optB86b-vdW predicts that NiPtCl6 (R-3) has a total magnetic moment per atom of 0.26 Bohr magnetons per atom.

DFT-LDA predicts that Mn3BiI3 (Pm) (on the lattice of Zn3BiI3) has a total magnetic moment per atom of 2.01 Bohr magnetons per atom.

HSE06 hybrid DFT gives PtPdCoNi (Imma) a total magnetic moment per atom of 1.06 Bohr magnetons per atom.

r2SCAN meta-GGA predicts that Fe3Si (Fm-3m) (-3.6% uniaxial strain along [110], other dimensions held) has a total magnetic moment per atom of 1.58 Bohr magnetons per atom. Experimentally, unstrained Fe3Si (Fm-3m) has a saturation moment per atom of 1.2 μB (saturation magnetization).

LDA (VWN) predicts that LaNiO2 (P4/mmm) (-3% biaxial strain in the (100) plane) has a total magnetic moment per atom of 0.00 Bohr magnetons per atom.

DFT (PBEsol) gives NbV3Au4Al4 (C2/m) (remark: not the ground state) a total magnetic moment per atom of 0.41 Bohr magnetons per atom.

PBEsol+SOC predicts that Eu2FeH6 (Fm-3m) (+1% biaxial strain in the (001) plane) has a total magnetic moment per atom of 1.55 Bohr magnetons per atom.

rVV10 gives MnGa4 (Pnnm) (remark: not the ground state) a total magnetic moment per atom of 0.60 Bohr magnetons per atom.

r2SCAN meta-GGA gives K2NiF4-type Sr2VO4 (+0.8% biaxial strain in the (100) plane) a total magnetic moment per atom of 0.14 Bohr magnetons per atom.

BEEF-vdW predicts that SnFe2I6 (C2/m) has a total magnetic moment per atom of 0.89 Bohr magnetons per atom.

LDA+U predicts that NaRhF6 (R-3) has a total magnetic moment per atom of 0.25 Bohr magnetons per atom.

r2SCAN meta-GGA predicts that ZrCo4Cu (F-43m) has a total magnetic moment per atom of 0.94 Bohr magnetons per atom.

WC predicts that K2FeGeTe4 (I-42m) (+1% uniaxial strain along [001]) has a total magnetic moment per atom of 0.50 Bohr magnetons per atom.

PBEsol+SOC predicts that ScZrCuZn (P4mm) has a total magnetic moment per atom of 0.12 Bohr magnetons per atom.

HSE06 hybrid DFT gives MgMnPt2 (Pmmm) (+2.25% uniaxial strain along [110]) a total magnetic moment per atom of 0.00 Bohr magnetons per atom.

HSE06 hybrid DFT predicts that Mn4Zn3GaSi4 (Amm2) (on the lattice of Mn4Zn3GaGe4) has a total magnetic moment per atom of 1.29 Bohr magnetons per atom.

HSEsol predicts that MoTeS4 (P2/m) (+3% biaxial strain in the (100) plane, other dimensions held) has a total magnetic moment per atom of 0.33 Bohr magnetons per atom.

r2SCAN meta-GGA predicts that rutile VO2 (on the lattice of CrO2) has a total magnetic moment per atom of 0.33 Bohr magnetons per atom.

DFT (PBEsol) predicts that MnNb2Rh3 (P4/mmm) (remark: not the ground state) has a total magnetic moment per atom of 0.62 Bohr magnetons per atom.

HSE06 hybrid DFT gives D019 Fe3Ga (+1.6% uniaxial strain along [0001], other dimensions held) a total magnetic moment per atom of 2.19 Bohr magnetons per atom.

BEEF-vdW gives BaTiMnBi2O (Pmmm) (remark: doubtful) a total magnetic moment per atom of 0.52 Bohr magnetons per atom.

rev-vdW-DF2+U gives KCoO2 (P4/nmm) (remark: not the ground state) a total magnetic moment per atom of 1.00 Bohr magnetons per atom.

DFT-LDA predicts that NiIrCo2 (F222) has a total magnetic moment per atom of 0.87 Bohr magnetons per atom.

HSE06 hybrid DFT gives AlB2-type CrB2 (P6/mmm) (+1.5% biaxial strain in the (11-20) plane) a total magnetic moment per atom of 0.79 Bohr magnetons per atom.

r2SCAN meta-GGA gives MnAlPb (Pnma) a total magnetic moment per atom of 1.15 Bohr magnetons per atom.

WC predicts that Mn2CoSn (F-43m) (+1.2% uniaxial strain along [111]) has a total magnetic moment per atom of 1.92 Bohr magnetons per atom. Experiment gives unstrained Mn2CoSn (F-43m) a saturation moment per atom of 0.745 μB (polycrystal, 5 K, SQUID).

HSE06 hybrid DFT gives FeIr7 (Fm-3m) (at 10 GPa) (remark: not the ground state) a total magnetic moment per atom of 0.59 Bohr magnetons per atom.

PBEsol+SOC predicts that L21 CrCo2In (on the lattice of TiCo2In) has a total magnetic moment per atom of 0.80 Bohr magnetons per atom. As measured, unstrained CrCo2In (L2_1, Fm-3m) has a saturation moment per atom of 0.295 μB (5 K).

DFT (PBEsol) predicts that CaCrMnP2 (I-4m2) (+1.5% biaxial strain in the (100) plane) has a total magnetic moment per atom of 0.61 Bohr magnetons per atom.

optB88-vdW predicts that Ni2Co3Pd (P-6m2) (-1.5% biaxial strain in the (11-20) plane, other dimensions held) has a total magnetic moment per atom of 1.12 Bohr magnetons per atom.

r2SCAN meta-GGA predicts that VZrCrRu (P4mm) (remark: doubtful) has a total magnetic moment per atom of 0.17 Bohr magnetons per atom.

HSE06 hybrid DFT predicts that FeIr5 (Cmmm) (+2.4% uniaxial strain along [100]) has a total magnetic moment per atom of 0.00 Bohr magnetons per atom.